Simulation summary

Task: estimate the DFT-PBEsol result for Ba2TiZrO6 (space group P4/mmm, tetragonal) (external pressure of 1.5 GPa).
Answer: average volume per atom 13.5 Å^3/atom

Task: estimate the DFT-PBEsol result for NbSiC2 (space group R3m, rhombohedral) (+0.75% uniaxial deformation along [1-100]).
Answer: average volume per atom 12.2 Å^3/atom

Task: estimate the Stillinger-Weber (force field) result for CdHgTe2 (space group P3m1, trigonal) (-2% equibiaxial strain in (0001)).
Answer: average volume per atom 33.0 Å^3/atom

Task: estimate the DFT-PBE result for Tb2CoGa8 (space group P4/mmm).
Answer: average volume per atom 18.3 Å^3/atom

Task: estimate the TPSS result for HgZnSe2 (space group P3m1, trigonal) (-1.6% equibiaxial strain in (10-10)).
Answer: average volume per atom 26.3 Å^3/atom

Q: What does DFT-PBEsol give for HfZr3O8 (space group P-42m, tetragonal)?
A: The average volume per atom is 11.0 Å^3/atom.

Q: What does PET-MAD-S 1.6 (machine-learned potential) give for GeSiO4 (space group Cc, monoclinic) (-1.6% equibiaxial strain in (001))?
A: The average volume per atom is 15.0 Å^3/atom.

Q: What does rev-vdW-DF2 give for SnCdS2 (space group P4mm, tetragonal)?
A: The average volume per atom is 24.4 Å^3/atom.

Q: What does SevenNet-l3i5 (machine-learned potential) give for Ag2Cu2Al3 (space group I4mm, tetragonal) (+0.5% equibiaxial strain in (001)) (remark: doubtful: it relaxed to a cell whose proportions differ from the given one's by over 8%)?
A: The average volume per atom is 15.3 Å^3/atom.

Q: What does PET-OMat-S (machine-learned potential) give for BiCuCoSn (space group P3m1, trigonal)?
A: The average volume per atom is 19.2 Å^3/atom.

Task: estimate the DFT-PBEsol result for InGaAlN3 (space group P3m1, trigonal).
Answer: average volume per atom 12.4 Å^3/atom

Task: estimate the PET-OMat-S (machine-learned potential) result for Al3P2As (space group C222).
Answer: average volume per atom 21.7 Å^3/atom

Q: What does PET-OMAD-S (machine-learned potential) give for InGaAl2P4 (space group P-42m, tetragonal) (-3.6% uniaxial deformation along [001])?
A: The average volume per atom is 21.3 Å^3/atom.

Q: What does PET-MAD-S 1.6 (machine-learned potential) give for GaAl3B2N6 (space group P3m1, trigonal) (external pressure of 4 GPa)?
A: The average volume per atom is 9.0 Å^3/atom.

Task: estimate the DFT-PBEsol result for Sn6PAs3 (space group R-3m, rhombohedral).
Answer: average volume per atom 29.3 Å^3/atom

Task: estimate the DFT-PBEsol result for LiAgSe (space group P4/nmm, tetragonal) (remark: doubtful: the k-mesh, or the interpolation on it, may be too coarse).
Answer: average volume per atom 17.2 Å^3/atom

Task: estimate the MACE-MPA-0+D3(BJ) (machine-learned potential) result for Ga5AlAs6 (space group Cm) (-0.75% biaxial strain in the (001) plane).
Answer: average volume per atom 22.6 Å^3/atom

Q: What does DFT-PBE give for BaSrHf2O6 (space group Fm-3m, cubic) (-1% equibiaxial strain in (111))?
A: The average volume per atom is 14.5 Å^3/atom.

Task: estimate the PET-OMat-S (machine-learned potential) result for NbMoRu6 (space group P4/mmm, tetragonal).
Answer: average volume per atom 14.6 Å^3/atom

Q: What does PET-OMAD-S (machine-learned potential) give for Ba3ZrTi2O9 (space group Pmm2) (+2% uniaxial strain along [001])?
A: The average volume per atom is 13.6 Å^3/atom.

Task: estimate the DFT (LDA) result for orthorhombic GeSe.
Answer: average volume per atom 21.4 Å^3/atom
When it is measured, the volume is 22.57 Å³/atom (diffraction).

Task: estimate the SevenNet-l3i5 (machine-learned potential) result for K3S2O (space group P3, trigonal) (-0.8% equibiaxial strain in (0001)).
Answer: average volume per atom 26.8 Å^3/atom

Q: What does PBE+U give for K8CrO6 (space group P6_3cm, hexagonal)?
A: The average volume per atom is 21.3 Å^3/atom.

Q: What does rSCAN give for W2Ti (space group I4/mmm)?
A: The average volume per atom is 15.8 Å^3/atom.